Calculated properties

Formula, Symmetry, System, experiment, Theory, Remark, Result
MoSe2, -, "2D form, -1.5% biaxial strain in its plane", -, r2SCAN, -, strain-induced change in total energy 7.106 meV/atom; avg. in-plane σ_2D (tension > 0) -2.326 N/m
SnMgN2, R3m, on the lattice of MgGeN2, -, LDA, doubtful, lowest zone-center optical phonon frequency (negative if imaginary) 93.81 1/cm
Au5Ba, P6/mmm, +1.5% uniaxial strain along [1-100], -, r2SCAN, -, strain-induced change in total energy 0.096 meV/atom; uniaxial stress σ (positive in tension) 0.172 GPa
FePtNi6, Pmm2, -, -, EAM (force field), -, compression modulus 179 GPa
AgNO2, Imm2, +1.2% uniaxial strain along [100], -, r2SCAN+D3(BJ), -, lowest zone-center optical phonon frequency (negative if imaginary) 40.04 1/cm
InAlPAs, R3m, +0.8% biaxial strain in the (11-20) plane, -, GFN1-xTB (tight binding), -, strain-induced change in total energy 0.777 meV/atom; mean biaxial stress (tension positive) 0.763 GPa
rock-salt NaBr, Fm-3m, -1.5% biaxial strain in the (111) plane, "NaBr (Fm-3m): highest zone-centre phonon 135 cm⁻¹ (film, far-infrared transmission)", PBE, without LO-TO splitting, highest optical phonon frequency at Γ 135 1/cm
Al8Cd2PtNi, P2/m, +0.75% biaxial strain in the (001) plane, -, PBEsol, -, DOS within ~0.4 eV of E_F 0.311 states/eV per atom; strain-induced change in total energy 0.973 meV/atom; mean biaxial stress (tension positive) 1.125 GPa
As2Se3, -, "2D form, +0.8% uniaxial strain along a shortest lattice vector", -, PBEsol, -, lattice constant a 4.183 Å; unit-cell parameter b 11.98 Å; mean NN distance 2.395 Å; thickness between the outermost atoms 2.924 Å; distance from arsenic to the closest atom in its first coordination shell 2.380 Å; longest As bond length in the first coordination shell 2.458 Å
La2TiScO6, P4/mmm, -, -, SevenNet-0 (machine-learned potential), -, E_f -3.3 eV atom⁻¹
calcite-type FeCO3, -, -2% biaxial strain in the (11-20) plane, -, PBEsol, -, calculated E_gap 0.0 eV
In3Au, P63/mmc, -, -, PBE, doubtful: it includes the strain energy of another functional's geometry, E − E(C2/m) 48.13 meV/atom